Q: What does HSE06+D3(BJ) give for selenium in C2/m (pressurized to 2 GPa)?
A: The calculated band gap E$_g$ is 0.0 eV.
In the lab, Se (hexagonal tellurium structure) at ambient pressure shows a band gap of 1.8 eV (298 K).

Q: What does r²SCAN+D3(BJ) give for ZrTa$_3$Si$_3$GeTe$_4$ in Cm?
A: The crystal density is 8.403 g/cm^3, the mean NN distance is 2.680 angstrom, the cell length a is 7.141 angstrom, the cell parameter along the b axis is 7.138 angstrom, the cell length c is 10.70 angstrom and the angle β between the conventional lattice vectors a and c is 109.5 deg.

Task: estimate the r²SCAN+SOC result for Sr$_2$Pt$_2$InSi in P4mm.
Answer: atomic volume 25 Å3/atom

Task: estimate the GGA-PBEsol result for zinc-blende ZnSe (+1.5% uniaxial deformation along [111]).
Answer: atomic volume 23 Å3/atom
In experiments on unstrained ZnSe (F-43m), the volume is 22.76 Å³/atom (diffraction).

Task: estimate the revTPSS result for Cd$_2$BeSeTe$_2$ in Imm2.
Answer: hole eff. mass (directional harmonic avg.) 0.227 m₀

Task: estimate the r²SCAN result for SnSi2Ge3 in P3m1 (-0.5% biaxial strain in the (0001) plane).
Answer: atomic volume 24 Å3/atom

Task: estimate the GGA-PBEsol result for Tl$_4$GeBi$_2$S in I$\bar{4}$2m.
Answer: heat of formation 0.2 eV/atom

Q: What does HSE06 give for MoNi$_2$Zn in P4/mmm?
A: The N(E) within ~0.2 eV of E$_F$ is 0.532 states/eV per atom, the ⟨v$_F$⟩ is 4.634 10⁵ m/s, the G$_{VRH}$ is 101.2 GPa, the aggregate Young's modulus Y (VRH) is 260.0 GPa, the C11 is 383.8 GPa and the C12 is 89.71 GPa.

Task: estimate the vdW-DF3-opt2 result for alumina in R3m (biaxially strained by +3% in the (0001) plane).
Answer: atomic volume 10 Å3/atom
Experiment gives unstrained Al2O3 (R-3c) a volume of 8.47 Å³/atom (300 K, diffraction).

Task: estimate the SevenNet-0 (machine-learned potential) result for MgCdZn$_4$Te$_6$ in P3m1.
Answer: lowest zone-center optical phonon frequency (negative if imaginary) 19.81 cm⁻¹

Q: What does r²SCAN give for Cs$_2$SnCd$_2$Te$_4$ in C2/m (remark: without LO-TO splitting)?
A: The highest Γ-point phonon frequency is 160 cm⁻¹.

Task: estimate the LDA result for GeSi$_4$C in Cm.
Answer: atomic volume 16 Å3/atom

Q: What does MS-PBEl give for Ti2CoH2 in I4/mmm?
A: The heat of formation is -0.4 eV/atom.

Task: estimate the LDA result for CdZnSe$_2$ in P$\bar{4}$m2 (biaxially strained by -2% in the (001) plane).
Answer: atomic volume 24 Å3/atom

Q: What does LDA (VWN) give for CrIr3 in Pm-3m (-1.5% biaxial strain in the (110) plane)?
A: The N(E) within ~0.2 eV of E$_F$ is 0.742 states/eV per atom, the ⟨v$_F$⟩ is 5.432 10⁵ m/s, the near-E$_F$ spin polarization is 37.98 % and the largest single-site spin moment (m$_{max}$) is 1.422 Bohr magnetons.

Q: What does EAM (force field) give for PtPdAg$_4$ in Pmmm (remark: without LO-TO splitting)?
A: The highest Γ-point phonon frequency is 194 cm⁻¹.